DFT results

r2SCAN, with polar phonons by Feynman's polaron gives cubic lithium zinc phosphide (space group F-43m) a mp* (large electron polaron) of 0.344 mₑ.

GGA-PBEsol predicts that hexagonal dimolybdenum nitride (space group P6_3/mmc) has a cell volume per atom of 11.9 Å³ per atom. In experiments on Mo2N (I41/amd), the volume is 11.76 Å³/atom (diffraction).